Computed values

Q: What does rev-vdW-DF2 give for CuGe₂SnO₅ (P3m1)?
A: The a-axis length is 3.174 Å, the lattice parameter c is 15.22 Å, the ρ is 5.096 g/cm³, the mean distance to the closest neighbouring atom is 2.021 Å, the min. O–1NN distance is 1.833 Å and the first-shell O bond distance (max.) is 2.116 Å.

Q: What does DFT-PBE give for InGaSe₃ (P6₃/mmc)?
A: The mean atomic volume is 25.9 A^3/atom.

Task: estimate the GFN1-xTB (tight binding) result for CaF2-type NiSi₂ (+2.4% uniaxial strain parallel to [001]).
Answer: E(ε) − E(0) -0.859 meV per atom and uniaxial stress (+ tensile, − compressive) -0.506 GPa

Task: estimate the PET-OMAD-S+D3(BJ) (machine-learned potential) result for ordered SnPtS₃.₅Se₀.₅ (P3m1) (remark: doubtful: it relaxed to a cell whose proportions differ from the given one's by over 8%).
Answer: bulk modulus 65 GPa

Task: estimate the PET-OMat-S (machine-learned potential) result for ordered PbZr₀.₅Ti₀.₅O₃ (Fm3̄m) (under 2.5 GPa pressure).
Answer: enthalpy relative to the P4/mmm phase -17.72 meV per atom

Q: What does r2SCAN+D3(BJ) give for InSbSe₃ (C2/m)?
A: The formation energy from the elements is -0.46 eV atom⁻¹.

Q: What does rVV10 give for ordered W₀.₅Mo₀.₅Te₂ (Pmma) (-0.5% uniaxial strain parallel to [001]) (remark: without LO-TO splitting)?
A: The top zone-centre optical mode is 266 cm⁻¹.

Q: What does rev-vdW-DF2 give for InB₇N₈ (Cmm2)?
A: The CBM effective mass is 0.75 m_0.

Task: estimate the DFT-PBE result for a two-dimensional (2D) nanosheet of AsSbI₆ (remark: without LO-TO splitting).
Answer: top zone-centre optical mode 187 cm⁻¹

Task: estimate the DFT-PBEsol result for CaPbTi₂O₆ (P4mm) (+2.4% uniaxial strain parallel to [110]).
Answer: a-axis length 3.893 Å, lattice parameter c 7.971 Å, ρ 6.036 g/cm³, mean distance to the closest neighbouring atom 2.006 Å, min. Pb–1NN distance 2.571 Å and first-shell Pb bond distance (max.) 2.809 Å

Q: What does PET-OMat-S (machine-learned potential) give for Pd₂Co₃ (R3̄m)?
A: The formation energy from the elements is 0.09 eV atom⁻¹.

Q: What does DFT-PBE give for CsAu₃Se₂ (P3̄m1) (using the RbAu₃Se₂ cell parameters)?
A: The bulk modulus is 12 GPa.

Task: estimate the PW91+U result for baddeleyite-type TiO₂ (P2₁/c).
Answer: harmonic mean of the directional hole effective masses 1.152 m_0
In experiments on TiO2 (anatase, I41/amd), the hole mass is 0.8 m_e (298 K).

Task: estimate the r2SCAN+rVV10 result for Ti₄Co₅Ni (P4/mmm) (remark: doubtful).
Answer: near-Fermi-level density of states (DOS, window half-width ≈ 0.2 eV) 0.751 states/eV per atom and max. atomic spin moment m_s 1.395 μ_B

Q: What does PET-OMat-S (machine-learned potential) give for In₂Ga₄Sb₃As₃ (P3m1)?
A: The arithmetic mean of the Voigt and Reuss shear moduli is 26.73 GPa, the Young's modulus E in the Hill approximation is 67.33 GPa, the C11 is 84.04 GPa, the C12 is 31.26 GPa, the C13 is 22.66 GPa and the C33 is 98.53 GPa.

Task: estimate the WC result for A15 Mo₃Ga (Pm3̄n) (under 1.5 GPa pressure).
Answer: calculated band-gap energy 0.00 eV
In the lab, Mo3Ga (A15, Pm-3n) at ambient pressure shows a band gap of 0 eV (a metal, no gap).

Q: What does PBE0 give for Ba2ZrTiO6 (P4/mmm)?
A: The calculated band-gap energy is 3.91 eV.
In experiments on Ba2ZrTiO6 (alloy, Pm-3m), the band gap is 3.3 eV (diffuse reflectance).

Task: estimate the DFT (LDA) result for TiTaCo₆ (P4/mmm).
Answer: formation energy from the elements -0.35 eV atom⁻¹

Q: What does MS2 give for a two-dimensional (2D) nanosheet of ordered GeS₁.₂₅Se₀.₇₅ (remark: doubtful)?
A: The ionization potential is 5.66 eV.

Q: What does PET-OMat-S (machine-learned potential) give for GeSi4C5 (I-4m2)?
A: The bulk modulus is 198 GPa.

Task: estimate the SevenNet-l3i5 (machine-learned potential) result for ZrAuSiAs (P4/nmm).
Answer: mean atomic volume 18.0 A^3/atom

Q: What does PBE0 give for α-quartz GeO₂ (P3₂21)?
A: The calculated band-gap energy is 5.84 eV.
Measurements on GeO2 (P3221) find a band gap of 6.6 eV (hexagonal, quartz type).

Task: estimate the MACE-MPA-0 (machine-learned potential) result for CaCdAl (P6̄2m).
Answer: lowest q = 0 optical phonon frequency ν_opt (minus sign if imaginary) 69.94 cm⁻¹

Q: What does DFT-r2SCAN give for rhombohedral KAsF₆?
A: The arithmetic mean of the Voigt and Reuss shear moduli is 12.48 GPa, the Young's modulus E in the Hill approximation is 31.65 GPa, the C11 is 44.37 GPa, the C12 is 14.53 GPa and the C13 is 9.57 GPa.